First-principles data

Formula & Space group & Functional & Remark & Result & experimental value \\
\hline
SrAu$_2$SnSe$_4$ & I222 & r²SCAN+rVV10 and r²SCAN & signs depend on the cell's orientation & piezoelectric constant e$_{14}$ 0.40 C/m2; piezoelectric constant e$_{25}$ 0.06 C/m2; piezoelectric constant e$_{36}$ 0.76 C/m2 & - \\
NiMn$_2$(PO$_4$)$_3$ & C2 & HSE06 hybrid DFT & - & electronic contribution to the dielectric constant 3.82; RI 1.95; optical birefringence 0.046; optical reflectivity at photon energies below E$_g$ 0.104; electronic dipole polarizability 24.1 Å³ per formula unit & - \\
Zn$_2$Sn$_2$Sb$_3$As & C2 & r²SCAN+rVV10 & may be too low, without LO-TO splitting & ω$_{max}$ 230 cm-1 & - \\
BaGe$_4$O$_9$ & P321 & r2SCAN meta-GGA & - & electronic contribution to the dielectric constant 3.24; ionic dielectric constant 7.28; RI 1.80; optical birefringence 0.021; optical reflectivity at photon energies below E$_g$ 0.082; electronic dipole polarizability 19.0 Å³ per formula unit & refractive index 1.797 (at 589 nm, in the basal plane, polarizing microscope) \\